Simulation summary

* NaScS2 (space group R-3m): LDA (remark: without LO-TO splitting) highest optical phonon frequency at Γ 345 cm-1
* CaF2-type PtGa2, +2.25% shear strain between [110] and [001]: PET-OMat-S (machine-learned potential) (remark: without LO-TO splitting) highest optical phonon frequency at Γ 152 cm-1
* TiO2 (space group Pnma): PBEsol (remark: without LO-TO splitting) highest optical phonon frequency at Γ 1007 cm-1 [observed: TiO2 (rutile, P42/mnm): highest zone-centre phonon = 826 cm⁻¹ (B2g, highest Raman-active mode)]
* cubic BAs: PBEsol (remark: without LO-TO splitting) highest optical phonon frequency at Γ 691 cm-1 [observed: highest zone-centre phonon = 698 cm⁻¹ (zinc blende, single crystal, 294 K, Raman spectroscopy)]